Simulation summary

Task: estimate the PET-MAD-S 1.6 (machine-learned potential) result for SnGe5S2Te4 [#8] (-2% [100] uniaxial strain) (remark: doubtful: the cells may differ in a second way, such as a distortion that only some of them made, so their differences needn't come from the stated change).
Answer: cell volume per atom 27.7 Å³/atom

Task: estimate the DFT (PBEsol) result for Sc3PtGa2Al3 [#189].
Answer: cell volume per atom 17.3 Å³/atom

Task: estimate the MS0 result for Be5Pt [F-43m] (-3.6% biaxial strain in the (001) plane).
Answer: cell volume per atom 8.2 Å³/atom

Task: estimate the HSE06 hybrid DFT result for NbNi6Cd [P4/mmm].
Answer: cell volume per atom 12.2 Å³/atom

Q: What does r²SCAN+SOC give for Zr2AgAl3 [#166]?
A: The cell volume per atom is 17.8 Å³/atom.

Task: estimate the DFT (PBEsol) result for PtGe2 [#58].
Answer: cell volume per atom 17.4 Å³/atom
As measured, PtGe2 (Pnnm) has a volume of 17.39 Å³/atom (diffraction).

Task: estimate the vdW-DF-cx result for K4ZnSb2 [#166] (+2% isotropic strain within the (10-10) plane).
Answer: cell volume per atom 43.2 Å³/atom

Q: What does r2SCAN meta-GGA give for ZnHfN2 [I41/amd]?
A: The cell volume per atom is 11.3 Å³/atom.

Q: What does r2SCAN meta-GGA give for Lu2Sc2N2O3 [Cm]?
A: The cell volume per atom is 13.5 Å³/atom.

Task: estimate the DFT (PBEsol) result for CdZn4SeTe4 [#160] (-1.2% isotropic strain within the (10-10) plane).
Answer: cell volume per atom 27.6 Å³/atom

Q: What does PET-MAD-S 1.6 (machine-learned potential) give for NiPdAg2O4 [P2/m] (-1% biaxial strain in the (001) plane)?
A: The cell volume per atom is 12.4 Å³/atom.

Task: estimate the DFT (PBEsol) result for In2Al2P3As [#115] (+1.5% [110] uniaxial strain).
Answer: cell volume per atom 23.5 Å³/atom